[BKS (force field)] quartz (silica) in No. 152: average volume per atom = 12.7 Å³ per atom [lab value: volume = 12.57 Å³/atom (diffraction)]
[r2SCAN meta-GGA] CdH2O2, F substituting for O in a sheet, 1 in 14: ΔE_sub = 1.12 eV
[GLLB-SC] alpha-quartz-type carbon dioxide(0001) slab, 4.6 Å film: theoretical direct gap E_g,dir = 8.958 eV
[PW91] fcc nickel hydride(001) slab, 7.4 Å film (remark: doubtful): electronic density of states near the Fermi level (within about 0.2 eV) = 0.536 states/eV per atom
[r2SCAN meta-GGA] AlIn3N4 in No. 215, Fe incorporated on the Al sublattice (Fe_Al), 1 in 4: unit-cell edge length a = 4.846 angstrom, average bond length at the dopant site (4 nearest neighbors) = 1.985 angstrom, ΔV_atom/V_atom = 0.750 %
[DFT-LDA] wurtzite aluminum nitride(10-10) slab, 16.1 Å film: average distance from each atom to its closest neighbor = 1.846 angstrom, extent of the slab's atomic coordinates along the surface normal = 14.19 angstrom, separation of the closest pair of atoms = 1.760 angstrom
[PET-MAD-S 1.6 (machine-learned potential)] Mo5As4 in I4/m, neutral As vacancy, 27-atom cell, Mo-rich: defect formation energy = 2.19 eV
[revPBE] r-TiAl2(001) slab, 12.0 Å film: electronic density of states near the Fermi level (within about 0.2 eV) = 0.448 states/eV per atom
[PBE+D3(BJ)-ATM] SrAuAs in No. 63, Sn incorporated on the As sublattice (Sn_As), under +3% of biaxial strain in the (10-10) plane (on the ordered crystal's own axes), 1 in 8 (remark: doubtful: it includes the strain energy of another functional's geometry): ΔE_sub = 0.51 eV
[DFT-LDA] tetragonal STO(100) slab, 10.9 Å film: electron affinity (EA) = 4.06 eV [lab value: SrTiO3 (perovskite, Pm-3m): electron affinity = 4.1 eV]
[HSE06 hybrid DFT] wurtzite boron phosphide(10-10) slab, 11.0 Å film: ionization potential (IP) = 5.43 eV
[DFT (PBEsol)] Al4As3P in P-43m (remark: doubtful: it includes the strain energy of another functional's geometry): E_mix (ref. AlAs and AlP, both F-43m) = 4.763 meV atom⁻¹
[PBE+D3(BJ)] W4S5Se3 in No. 156, vanadium incorporated on the W sublattice (site 4 of 4), 1 in 12 (remark: doubtful): net μ_spin per cell = 0.221 Bohr magnetons, maximum local spin moment = 0.111 Bohr magnetons
[DFT (PBE)] YScIn2N4 in No. 160, Zr incorporated on the Y sublattice (Zr_Y), 1 in 4 (remark: doubtful: it includes the strain energy of another functional's geometry): ΔE_sub = 0.10 eV
[MACE-MPA-0 (machine-learned potential)] zirconium nitride(10-10) slab in No. 194, 5.5 Å film: surface energy per unit area = 1.99 J/m2
[DFT (PBE)] indium(11-20) slab in No. 166, 9.0 Å film: electronic density of states near the Fermi level (within about 0.2 eV) = 0.479 states/eV per atom
[RPBE] HfTiSi4 in Amm2: electronic density of states near the Fermi level (within about 0.4 eV) = 0.279 states/eV per atom
[PBE+D3(BJ)] PbCdTe2 in R3m, sheet, 1 layer: formation energy per atom = -0.04 eV atom⁻¹
[PET-OMAD-S (machine-learned potential)] wurtzite cadmium sulphide(11-20) slab in No. 186, 8.3 Å film: surface energy per unit area = 0.38 J/m2
[r2SCAN meta-GGA] LaY3O6 in P3m1, neutral La-on-Y antisite (site 3 of 3), 30-atom cell: mean outward relaxation of the nearest neighbours around the defect = 0.072 angstrom, largest host-atom relaxation distance = 0.108 angstrom
[WC] strontium, slab model of the (10-10) surface, about 11 Å thick, with Mg for the outermost Sr: electronic density of states near the Fermi level (within about 0.2 eV) = 1.085 states/eV per atom
[DFT (PBEsol)] Ge2SiN4 in No. 122, neutral vacant N site (Va_N), 28-atom cell, from the pure elements: defect formation energy = 3.45 eV
[PBE0@PBE] cotunnite-type calcium hydride(010) slab in No. 62, 3.5 Å film: theoretical energy band gap = 5.32 eV
[r2SCAN meta-GGA] CuGaW2O8 in P2, neutral Cu-on-W antisite (6-fold site), 24-atom cell, from the pure elements (remark: doubtful: it includes the strain energy of another functional's geometry): defect formation energy = 7.54 eV
[DFT (PBE)] SrIn2, (10-10) film, about 9 Å thick, with Hg for the outermost In: WF = 2.58 eV
[r2SCAN meta-GGA] L12 LuGa3(111) slab, 4.8 Å film (remark: doubtful): WF = 3.52 eV
[r2SCAN meta-GGA] scandium tantalate(100) slab in No. 65, 10.0 Å film: ionization potential (IP) = 6.56 eV
[MACE-MPA-0 (machine-learned potential)] Sn3Ge in No. 122: average volume per atom = 26.0 Å³ per atom
[DFT (PBE)] TaMo4 in No. 69: average volume per atom = 16.2 Å³ per atom
[RPBE] silver arsenide(0001) slab in No. 194, 4.8 Å film: electronic density of states near the Fermi level (within about 0.2 eV) = 0.322 states/eV per atom
[r2SCAN+D3(BJ)] WSeTe in No. 164, isolated sheet, 1 layer: theoretical direct gap E_g,dir = 1.479 eV
[DFT (PBE)] WMoSi4(100) slab in No. 12, 4.1 Å film: surface energy per unit area = 2.20 J/m2